CGeSi (No. 44) by HSE12 (remark: doubtful) => calculated Eg 0.59 eV
ordered Rb0.5K2.5P (No. 156) by DFT-LDA => calculated direct gap Eg,dir 0.372 eV
lead zinc tin telluride (Pb2ZnSnTe4) (No. 166) by DFT (PBEsol) => average volume per atom 29.9 Å³/atom
intermetallic MoNb2Ru3 (No. 123) by PET-OMat-S (machine-learned potential) => E_form -0.04 eV per atom
BiSeCl (P63mc) by rVV10 => average volume per atom 30.2 Å³/atom
intermetallic ScV5 (No. 65), lattice fixed to that of ScMo5 by r2SCAN meta-GGA (remark: without LO-TO splitting) => highest optical phonon frequency at Γ 243 cm^-1
CrSe4Te2W2 (No. 156) by GW (G0W0@HSE06) (remark: not the ground state; doubtful: the differences between the cells may be largely numerical noise or rounding) => calculated direct gap Eg,dir 0.827 eV
Au3PSSe3 (Cm) by r2SCAN+D4+SOC => average volume per atom 23.2 Å³/atom
C15 Cr2Ta by r2SCAN meta-GGA => average volume per atom 13.7 Å³/atom; vs lab value: Cr2Ta (P63/mmc): volume = 14.11 Å³/atom (diffraction)
cesium zirconium chloride (Cs2ZrCl6) (No. 164), +1% axial strain in the [1-100] direction by r2SCAN+D3(BJ)+SOC => calculated direct gap Eg,dir 4.056 eV; vs lab value: Cs2ZrCl6 (Fm-3m): optical gap = 4.77 eV (nanostructure, UV-visible absorption onset)
L12 AuPd3 (Pm-3m) by r2SCAN+rVV10 => density of states N(E) averaged over approximately EF ± 0.2 eV 1.226 states/eV per atom, average electron speed at the Fermi level 3.006 10⁵ m/s
ordered Sr0.5Ca0.5Sb2 (No. 2) by PET-OMat-S (machine-learned potential) => E_form -0.62 eV per atom
ordered Ta2W0.5Mo0.5Ag (No. 38) by PET-OMAD-S (machine-learned potential) => average volume per atom 16.9 Å³/atom
cesium palladium selenide (Cs2Pd3Se4) (No. 69) by HISS => calculated Eg 2.20 eV
TaRu (P4/nmm), on the lattice of VRu by DFT (PBEsol) => resistivity–mean free path product in the basal plane 7.188 10⁻¹⁶ Ω m², ρλ along the c-axis 12.41 10⁻¹⁶ Ω m²
ordered Sr0.5Ca0.5O2 (No. 5), +1.5% biaxial strain parallel to (001) by PET-OMat-S (machine-learned potential) => energy relative to the unstrained structure 2.544 meV/atom, mean in-plane stress σ∥ (positive = tensile) 1.870 GPa